Ge5Si (Imm2); DFT-PBEsol; longest center-to-vertex distance in the Ge coordination polyhedron: 2.462 Å
AlAuSe2, 2D sheet, +0.75% biaxial strain in its plane; MACE-MPA-0 (machine-learned potential) (remark: doubtful: it relaxed to a cell whose proportions differ from the given one's by over 8%; without LO-TO splitting); highest optical phonon frequency at Γ: 349 cm⁻¹
FeRuAl2O6 (C2/m); DFT (r2SCAN); mean atomic volume: 12.1 Å^3/atom
Ba3SnTi2O9 (P4/mmm), +1% biaxial strain in the (100) plane, other dimensions held; r²SCAN+D3(BJ)-ATM; calculated band gap: 2.16 eV
Re2K3OBr10 (I4/mmm), -2% uniaxial strain along [001]; DFT-PBEsol; mean atomic volume: 30.0 Å^3/atom
Y3TaO7 (Cmcm), at 16 GPa; PET-OMat-S+D3(BJ) (machine-learned potential); mean atomic volume: 12.1 Å^3/atom [measured: Y3TaO7 (C2221) at ambient pressure: volume 13.17 Å³/atom (diffraction)]
Cu5Cl3Br2 (Immm); GFN1-xTB (tight binding) (remark: without LO-TO splitting); highest optical phonon frequency at Γ: 225 cm⁻¹
AlB2N2P (P3m1); GW (G0W0@PBE); calculated minimum direct energy gap: 2.442 eV
VSeTe, 2D sheet, on the lattice of MoSeTe; DFT-PBE (remark: without LO-TO splitting); highest optical phonon frequency at Γ: 325 cm⁻¹
MoWTe4 (P-3m1); GLLB-SC; calculated minimum direct energy gap: 1.201 eV
Fe4ScLuO8 (C2/m); PET-OMat-S (machine-learned potential) (remark: not the ground state); bulk modulus B0: 142 GPa
TiScN2 (P4/mmm), at 10 GPa; DFT (LDA); electronic DOS in a window of about ±0.2 eV centered on the Fermi energy: 0.266 states/eV per atom; avg. Fermi velocity vF: 7.035 10⁵ m/s
ZrAl2SrO6 (R32); DFT-PBEsol; mean atomic volume: 10.2 Å^3/atom
Pt2GeSi (Pmn21), -1.5% biaxial strain in the (001) plane; DFT-PBE; lattice parameter along the a axis: 3.600 Å; lattice parameter b: 5.716 Å; c lattice constant: 6.173 Å; crystallographic density Dx: 12.83 g/cm3; average nearest-neighbor distance: 2.472 Å; minimum first-shell distance around Si: 2.433 Å
Ge8SiC (Imm2); DFT (LDA) (remark: doubtful: it includes the strain energy of another functional's geometry); formation enthalpy: 0.29 eV/atom
CsCl-type SiRu (Pm-3m); PET-OMat-S (machine-learned potential); mean atomic volume: 12.7 Å^3/atom
Mg2RbCsBr6 (P-6m2); PET-MAD-S 1.6+D3(BJ) (machine-learned potential); minimum optical phonon frequency ω_min at the Γ point (imaginary modes negative): 14.84 cm⁻¹
Ti3HfO8 (C222), +2.4% uniaxial strain along [010], other dimensions held; DFT-PBE; electron effective mass m*: 0.70 m_0
Zn2NCl (P3m1), +1% biaxial strain in the (0001) plane; SevenNet-0+D3(BJ) (machine-learned potential); mean atomic volume: 17.3 Å^3/atom
MoWS4 (P-6m2); rev-vdW-DF2; formation enthalpy: -1.08 eV/atom
K2PtI6 (Fm-3m); DFT-PBE; crystallographic density Dx: 4.630 g/cm3; average nearest-neighbor distance: 2.999 Å; lattice parameter along the a axis: 11.41 Å; mean radius of the first coordination shell around the iodine site: 2.703 Å [measured: density 4.96 g/cm³ (cubic)]
Nb6BiSb (Pm-3), +3% shear strain between [001] and [110]; DFT (r2SCAN); electronic DOS in a window of about ±0.2 eV centered on the Fermi energy: 0.419 states/eV per atom; energy relative to the unstrained structure: 3.642 meV atom⁻¹; tangential stress: 2.018 GPa
BiSeI (Pnma); PBE+D3(BJ); longest center-to-vertex distance in the Bi coordination polyhedron: 2.863 Å
CoFeF4 (Cmmm), -0.8% uniaxial strain along [010]; DFT-PBE; longest center-to-vertex distance in the Fe coordination polyhedron: 2.109 Å